DFT results

Compound  Symmetry  Theory  Atomic volume [Å3/atom]  experiment
monoclinic Sn3Au5La2  C2/c  DFT (r2SCAN)  23.9  -
β-FeP4  C2/c  DFT (r2SCAN)  14.5  volume 14.55 Å³/atom (diffraction)
orthorhombic AgY2Te  Cmcm  r2SCAN+rVV10  26.9  -
cubic Ir3Nb  Pm-3m  DFT (r2SCAN)  14.8  volume 14.75 Å³/atom (diffraction)
rhombohedral CuCs3S2  R-3c  r2SCAN+rVV10  37.9  -
tetragonal Sn4CsO8  I4/m  DFT (r2SCAN)  14.7  -
orthorhombic Sn8Ge7IrF48  Fmmm  r2SCAN0  18.1  -
monoclinic Pt2Y4GeAs  Pm  DFT (r2SCAN)  22.8  -
La6Ge3N2  I4/mmm  DFT (r2SCAN)  27.3  -
Zn3Bi4Sb2  P-1  DFT (PBEsol)  26.1  -
rhombohedral Zr5BN4  R-3m  DFT (r2SCAN)  12.6  -
trigonal GaCoFe  P-3m1  DFT (r2SCAN)  12.0  -